| Formula | Symmetry | System | expt. | Method | Remark | Cell volume per atom [Å³ per atom] |
|---|---|---|---|---|---|---|
| NbWCN | No. 156 | under 9 GPa | - | SevenNet-0 (machine-learned potential) | - | 10.7 |
| Hg4ZnSeTe4 | I-4m2 | +1% biaxial strain in the (001) plane | - | SOGGA | - | 31.8 |
| strontium hafnium sulfide (SrHfS₃) | No. 140 | - | - | r2SCAN | - | 23.4 |
| In2ZrCl6 | P-31m | at 6 GPa | - | r2SCAN+rVV10 | - | 24.8 |
| cadmium mercury selenide (Cd₃HgSe₄) | No. 221 | - | - | r2SCAN+D3(BJ) | - | 22.8 |
| CBr4 | I-42m | at 3 GPa | CBr4 (C2/c) at ambient pressure: volume = 31.88 Å³/atom (diffraction) | SCAN+rVV10 | - | 24.4 |
| PdCo₂Pt₅Ni₂ intermetallic | No. 10 | +1% strain applied along the [100] axis | - | PET-OMat-S (machine-learned potential) | - | 13.9 |
| C5H10F6N2O4S2 | P21/c | - | volume = 11.18 Å³/atom (133 K, diffraction) | rVV10 | - | 10.7 |
| strontium calcium titanium oxide (SrCa₃Ti₄O₁₂) | No. 38 | - | - | MACE-MPA-0+D3(BJ) (machine-learned potential) | - | 11.4 |
| europium magnesium silver silicide (EuMg₂AgSi) | No. 107 | - | - | r2SCAN | - | 22.5 |
| Sn | Cmcm | +3% biaxial strain in the (001) plane | unstrained Sn (I41/amd): volume = 27.05 Å³/atom (diffraction) | PET-MAD-S 1.6 (machine-learned potential) | - | 39.8 |
| In4GaN5 | I-4 | - | - | r2SCAN | - | 14.7 |
| Ga₈Te₅Se₃ | No. 6 | Pm ordering, 47% unlike pairs | - | r2SCAN+D3(BJ) | - | 28.3 |
| strontium tungsten oxide (SrWO₄) | No. 13 | - | - | MACE-MPA-0+D3(BJ) (machine-learned potential) | - | 14.3 |
| UCo2 | Fd-3m | - | volume = 14.16 Å³/atom (diffraction) | OFR2 | doubtful | 13.2 |
| BaGe₄O₉ | No. 150 | (11-20) plane strained biaxially by -1.6% | unstrained BaGe4O9 (P3): volume = 13.17 Å³/atom (diffraction) | PBEsol | doubtful: the cell isn't fully relaxed | 13.0 |